DFT results

Calculations on AgTi (P-6m2) with HSE06 yield a density of electronic states g(E) within roughly 0.2 eV on either side of the Fermi level of 0.457 states/eV per atom.

Calculations on ZrTaAs2 (P-6m2) with r2SCAN yield a density of electronic states g(E) within roughly 0.2 eV on either side of the Fermi level of 0.490 states/eV per atom.

Calculations on Mg2ScZn6 (P6/mmm) (same cell size and shape as Mg2TiZn6) with HSE06 yield a density of electronic states g(E) within roughly 0.2 eV on either side of the Fermi level of 0.387 states/eV per atom.

Calculations on ZrZnCu4 (F-43m) (on the lattice of ZrAuCu4) with PBEsol yield a density of electronic states g(E) within roughly 0.2 eV on either side of the Fermi level of 0.277 states/eV per atom.

With r2SCAN, we obtain for Ti2VCN2 (Cm) a density of electronic states g(E) within roughly 0.2 eV on either side of the Fermi level of 0.482 states/eV per atom, a spin polarisation near the Fermi level of 19.69 % and a largest on-site spin moment of 0.674 μB.

Calculations on BaAu2 (P6/mmm) (same cell size and shape as BaCu2) with HSE06 yield a density of electronic states g(E) within roughly 0.2 eV on either side of the Fermi level of 0.363 states/eV per atom and an average Fermi velocity of 6.558 10⁵ m/s.

With r2SCAN, we obtain for TiWPtAl3 (Amm2) (uniaxial strain ∥ [010]: -1%) a density of electronic states g(E) within roughly 0.2 eV on either side of the Fermi level of 0.294 states/eV per atom, a strain energy per atom of 0.615 meV atom⁻¹ and a tension-positive uniaxial stress of -1.439 GPa.

Calculations on K2RuClBr5 (I4mm) with PBEsol+SOC yield a density of electronic states g(E) within roughly 0.2 eV on either side of the Fermi level of 0.543 states/eV per atom, a largest on-site spin moment of 1.329 μB and a highest atom-resolved orbital moment m_L in absolute value of 0.203 μB.

Calculations on Sr2Fe2OS2Cl2 (I4/mmm) (uniaxial strain ∥ [001]: -2%) with PBEsol yield a density of electronic states g(E) within roughly 0.2 eV on either side of the Fermi level of 0.470 states/eV per atom, a spin polarisation near the Fermi level of -50.03 %, a largest on-site spin moment of 3.340 μB, a strain energy per atom of 2.102 meV atom⁻¹ and a tension-positive uniaxial stress of -1.769 GPa.

Calculations on Ge2Se (Cmcm) (pressure: 2 GPa) with rVV10 yield a density of electronic states g(E) within roughly 0.2 eV on either side of the Fermi level of 0.093 states/eV per atom.

With LDA, we obtain for A15 Nb3Au (biaxial ε_∥ = +3%, (111) plane) a density of electronic states g(E) within roughly 0.2 eV on either side of the Fermi level of 1.340 states/eV per atom, a strain energy per atom of 19.21 meV atom⁻¹ and a ⟨σ_∥⟩ (tension positive) of 6.008 GPa.

With optB86b-vdW, we obtain for MgSc2Se (R-3m) a density of electronic states g(E) within roughly 0.2 eV on either side of the Fermi level of 0.761 states/eV per atom and an average Fermi velocity of 2.865 10⁵ m/s.

Calculations on Ti2IrNiCu2Al2 (P-4m2) with vdW-DF3-opt1 yield a density of electronic states g(E) within roughly 0.2 eV on either side of the Fermi level of 0.651 states/eV per atom.

Calculations on Hf2TaC2 (R-3m) (on the lattice of Hf2ZrC2) with r2SCAN yield a density of electronic states g(E) within roughly 0.2 eV on either side of the Fermi level of 0.650 states/eV per atom, a polarization-averaged intraband plasma energy of 3.713 eV, a Drude plasma frequency for light polarized in the basal plane of 3.725 eV, a Drude plasma energy ħω_p along the c axis of 3.689 eV, a (ρλ)_avg over directions of 12.83 10⁻¹⁶ Ω m² and a ρλ figure of merit for basal-plane transport of 11.86 10⁻¹⁶ Ω m².

Calculations on Hf2ZrAl6 (P6/mmm) with WC yield a density of electronic states g(E) within roughly 0.2 eV on either side of the Fermi level of 0.460 states/eV per atom.

With PBEsol, we obtain for Ni2Al (Fd-3m) a density of electronic states g(E) within roughly 0.2 eV on either side of the Fermi level of 1.160 states/eV per atom.

With optB88-vdW, we obtain for Sn2SiGe3 (P3m1) a density of electronic states g(E) within roughly 0.2 eV on either side of the Fermi level of 0.068 states/eV per atom.

Calculations on In2YSi2 (I4/mmm) with PBEsol+SOC yield a density of electronic states g(E) within roughly 0.2 eV on either side of the Fermi level of 0.550 states/eV per atom.

With OFR2, we obtain for Ti3S2Se4 (P3m1) a density of electronic states g(E) within roughly 0.2 eV on either side of the Fermi level of 0.227 states/eV per atom.

Calculations on CdAlF6 (R-3m) (on the lattice of CdTlF6) with HSE06 yield a density of electronic states g(E) within roughly 0.2 eV on either side of the Fermi level of 1.424 states/eV per atom.

With PBEsol+D3(BJ), we obtain for AuAs (Imma) (on the lattice of AuP) a density of electronic states g(E) within roughly 0.2 eV on either side of the Fermi level of 0.036 states/eV per atom.

Calculations on KRuSe2 (R3m) with HSE06 yield a density of electronic states g(E) within roughly 0.2 eV on either side of the Fermi level of 0.441 states/eV per atom and an average Fermi velocity of 2.948 10⁵ m/s.

Calculations on Ir3PtGe4 (P4/mmm) with r2SCAN yield a density of electronic states g(E) within roughly 0.2 eV on either side of the Fermi level of 0.615 states/eV per atom.

With LDA, we obtain for CuZnGe (F-43m) a density of electronic states g(E) within roughly 0.2 eV on either side of the Fermi level of 0.311 states/eV per atom and an average Fermi velocity of 10.91 10⁵ m/s.

With HISS, we obtain for FeGaGe (F-43m) a density of electronic states g(E) within roughly 0.2 eV on either side of the Fermi level of 0.639 states/eV per atom and an average Fermi velocity of 6.108 10⁵ m/s.

Calculations on Ta4W3 (P6/mmm) with PBEsol yield a density of electronic states g(E) within roughly 0.2 eV on either side of the Fermi level of 0.810 states/eV per atom, a G_VRH of 83.29 GPa, a polycrystalline Young's modulus (Hill) of 224.4 GPa, an elastic stiffness constant C11 of 389.8 GPa, an elastic stiffness constant C12 of 177.5 GPa and an elastic stiffness constant C13 of 170.5 GPa.

Calculations on HfNbCSb (P6_3mc) with BEEF-vdW yield a density of electronic states g(E) within roughly 0.2 eV on either side of the Fermi level of 0.338 states/eV per atom.

Calculations on In2As (P6_3/mmc) with HSE06 (remark: doubtful) yield a density of electronic states g(E) within roughly 0.2 eV on either side of the Fermi level of 0.294 states/eV per atom.

With r2SCAN, we obtain for TiIrCu (I4mm) (same cell size and shape as TiNiCu) a density of electronic states g(E) within roughly 0.2 eV on either side of the Fermi level of 0.236 states/eV per atom, an average Fermi velocity of 3.190 10⁵ m/s, a polarization-averaged intraband plasma energy of 2.466 eV, a Drude plasma frequency for light polarized in the basal plane of 2.731 eV, a Drude plasma energy ħω_p along the c axis of 1.824 eV and a (ρλ)_avg over directions of 38.39 10⁻¹⁶ Ω m².

Calculations on TiZrSnC (P-6m2) with HSE06 yield a density of electronic states g(E) within roughly 0.2 eV on either side of the Fermi level of 0.332 states/eV per atom.

With r2SCAN+D3(BJ), we obtain for Pd3Au (I4/mmm) (biaxial ε_∥ = -1.5%, (100) plane) a density of electronic states g(E) within roughly 0.2 eV on either side of the Fermi level of 1.436 states/eV per atom, an average Fermi velocity of 2.537 10⁵ m/s, a strain energy per atom of 2.103 meV atom⁻¹ and a ⟨σ_∥⟩ (tension positive) of -1.598 GPa.

Calculations on B19 TiAu martensite (-3% (100) biaxial strain, out-of-plane dimension fixed) with AM05+SOC yield a density of electronic states g(E) within roughly 0.2 eV on either side of the Fermi level of 1.079 states/eV per atom, a largest on-site spin moment of 0.345 μB and a highest atom-resolved orbital moment m_L in absolute value of 0.004 μB. In the lab, TiAu (Pmma) shows an ordered moment of 0.15 μB (for Ti, at 2 K, by neutron diffraction, on a polycrystal).